We ran r²SCAN on Sc₈Se₃S₄ (space group C2/m) and found that its volume is 19.7 Å³ per atom.
When CaPb₃Ru₄O₁₄ (space group R3̄m) is calculated with r²SCAN, the volume is 12.3 Å³ per atom.
We ran r²SCAN on Sc₇HfV₇O₂₈(CO₄) (space group Fmm2) and found that its volume is 11.4 Å³ per atom.
We ran r2SCAN+U on lanthanum scandate (LaScO₃) (space group R3̄c) and found that its volume is 13.3 Å³ per atom. Experiment gives LaScO3 (Pnma) a volume of 13.31 Å³/atom (diffraction).
When hafnium dinitride (HfN₂) (space group I4/mcm) is calculated with r²SCAN, the volume is 9.7 Å³ per atom.
When Hf₂Sn₂N (space group P3̄m1) is calculated with r²SCAN, the volume is 20.2 Å³ per atom.
We ran r²SCAN on Ir₂PtSn₃ (space group P6₃/mcm) and found that its volume is 19.7 Å³ per atom.
When cadmium germanium arsenide (CdGeAs₂) (space group Pna2₁) is calculated with r²SCAN, the volume is 25.3 Å³ per atom.
We ran r²SCAN on La₁₁LuZn₁₁GeSi₁₂ (space group P6̄m2) and found that its volume is 22.2 Å³ per atom.
When Y₅W₂O₁₂ (space group C2/m) is calculated with r2SCAN+U, the volume is 13.2 Å³ per atom.
We ran HSE06 on LaInN₂ (space group Pbca) and found that its volume is 16.5 Å³ per atom.
We ran PBE0 on ordered LaGa₀.₅Al₀.₅O₃ (space group R3̄) and found that its volume is 11.3 Å³ per atom.
When NaMgSF (space group Pnma) is calculated with r²SCAN, the volume is 17.4 Å³ per atom.
When Lu27In7ZrN35 (space group R3) is calculated with r²SCAN, the volume is 13.1 Å³ per atom.
When ScPd₇ (space group I4/mmm) is calculated with r²SCAN, the volume is 15.3 Å³ per atom.
When KLaNi₄Si₄ (space group P4/mmm) is calculated with r²SCAN, the volume is 17.7 Å³ per atom.